DFT results

Compound, Space group, System, Functional, Remark, Result, observed
YBaCuFeO5, No. 99, -2.4% biaxial strain in the (001) plane, CHGNet 0.3.0 (machine-learned potential), -, volume 13.4 Å³ per atom, -
Zn4SSe2Te, C2, -, DFT-PBE, -, lattice constant a 8.174 Å; lattice constant b 11.53 Å; lattice constant c 5.781 Å; density 4.992 g/cm³; mean distance to the nearest neighbour 2.449 Å, -
Cs2TeCl3Br3, No. 160, -, DFT-PBEsol, doubtful, mean electron effective mass 0.50 electron masses, -
La2ScBiO6, Fm-3m, -, DFT-PBE, -, calculated smallest direct gap 0.460 eV, -
Ti6ZnSb, No. 187, at 7.5 GPa, DFT-PBE, -, density of states within about 0.2 eV of the Fermi level 0.826 states/eV per atom, -
Ti2CN, No. 123, +3% biaxial strain in the (001) plane, DFT-PBEsol, -, lattice constant a 3.093 Å; lattice constant c 4.201 Å; density 5.032 g/cm³; mean distance to the nearest neighbour 2.100 Å; shortest distance from N to its first shell of neighbours 2.100 Å; longest distance from N to its first shell of neighbours 2.187 Å, -
MgHgI4, P-4m2, "+1.5% biaxial strain in the (001) plane, other dimensions held", CHGNet 0.3.0+D3(BJ) (machine-learned potential), without LO-TO splitting, highest zone-center phonon frequency 259 cm⁻¹, -
Ti3IrSi4, Pm, +1.6% biaxial strain in the (001) plane, DFT-PBEsol, -, "density of states within about 0.2 eV of the Fermi level 0.551 states/eV per atom; energy relative to the unstrained cell 5.278 meV/atom; mean in-plane stress, positive in tension 3.871 GPa", -
WCu, No. 129, -, MS2, -, calculated band gap 0.00 eV, -
HfTi2C3, C2/m, -, SevenNet-l3i5 (machine-learned potential), -, volume 11.0 Å³ per atom, -
InGa2N3, No. 186, -, DFT (r2SCAN), -, bulk modulus 171 GPa, -
HfTi3O8, P-42m, -, SevenNet-l3i5 (machine-learned potential), -, volume 10.3 Å³ per atom, -
ordered Sn0.25Ge0.5625Si0.1875, No. 8, -1% biaxial strain in the (100) plane, DFT-PBE, -, longest distance from Sn to its first shell of neighbours 2.791 Å; strain normal to the (100) plane 0.408 %, -
RbNi4In6, No. 187, on the lattice of RbAu4In6, DFT (r2SCAN), -, mean distance to the nearest neighbour 2.803 Å; mean distance from the Ni site to its first shell of neighbours 2.816 Å, -
TiNbCo4, No. 216, -, revPBE, doubtful: the cell isn't fully relaxed, formation energy -0.21 eV per atom, -
antifluorite diiridium phosphide, -, -, DFT-PBEsol, -, "density of states within about 0.2 eV of the Fermi level 0.305 states/eV per atom; mean Fermi velocity 9.780 10⁵ m/s; Drude plasma energy (mean over directions) 7.791 eV; resistivity times mean free path, ρλ (mean over directions) 9.157 10⁻¹⁶ Ω m²", -
RuNiAl4, No. 166, -, DFT-PBEsol, -, formation energy -0.34 eV per atom, -
Pt2Si3, No. 194, -0.8% biaxial strain in the (0001) plane, DFT-PBE, -, lattice constant a 3.907 Å; lattice constant c 12.15 Å; density 9.811 g/cm³; mean distance to the nearest neighbour 2.467 Å; shortest distance from Si to its first shell of neighbours 2.424 Å; longest distance from Si to its first shell of neighbours 2.637 Å, "Pt2Si3 (P63/mmc): a = 3.841, c = 11.924 Å (film, X-ray diffraction)"
ordered KBeAs0.5Sb0.5, No. 187, -, DFT-PBEsol, -, formation energy -0.26 eV per atom, -
TaWS2Se2, No. 156, +2.4% biaxial strain in the (0001) plane, r²SCAN+rVV10, -, density of states within about 0.2 eV of the Fermi level 0.413 states/eV per atom, -
InAlS3, No. 161, -, MACE-MPA-0 (machine-learned potential), -, bulk modulus 81 GPa, -
HfTi2VO8, No. 8, +3% biaxial strain in the (001) plane, PBE+U, -, net magnetic moment 0.08 μB per atom, -
lead(II) oxide (PbO), -, nanosheet, DFT-PBEsol, -, mean distance to the nearest neighbour 2.324 Å; height between the outermost atoms 2.390 Å; lattice constant a 3.986 Å; mean distance from the Pb site to its 4 nearest neighbours 2.324 Å, -
TlLi3H8N4, No. 82, -, vdW-DF-C09, doubtful: it includes the strain energy of another functional's geometry, formation energy -0.49 eV per atom, -
MnCoNi6, No. 123, +3% shear strain between [100] and [001], DFT-PBE, -, mean distance to the nearest neighbour 2.461 Å; shortest distance from Ni to its first shell of neighbours 2.447 Å; longest distance from Ni to its first shell of neighbours 2.586 Å, -
ordered PbS0.5Se0.5, No. 129, -2.4% uniaxial strain along [001], CHGNet 0.3.0 (machine-learned potential), -, volume 28.8 Å³ per atom, -
alpha-zirconium nitride chloride, No. 59, -, PBE+D3(BJ), -, lowest optical phonon at the zone centre (negative if imaginary) 77.59 cm⁻¹; mean electronic relative permittivity 5.471; long-wavelength refractive index (mean over directions) 2.339, "ZrNCl (R-3m): electronic permittivity 5 (in the basal plane, optical reflectivity)"
Hg2ClI, I4mm, "+3% uniaxial strain along [110], other dimensions held", r²SCAN+D3(BJ), -, calculated smallest direct gap 2.833 eV, -
LiCrRu2, Fm-3m, -, DFT-PBE, without LO-TO splitting, highest zone-center phonon frequency 501 cm⁻¹, -
MoPt2Ni2Si4, No. 156, -, MACE-MPA-0 (machine-learned potential), -, formation energy -0.23 eV per atom, -
ScInAl2As4, No. 156, +0.75% biaxial strain in the (0001) plane, DFT (LDA), -, volume 25.1 Å³ per atom, -
lithium indium oxide (LiInO2), No. 166, -, GW (G0W0 from PBE), -, calculated smallest direct gap 4.060 eV, -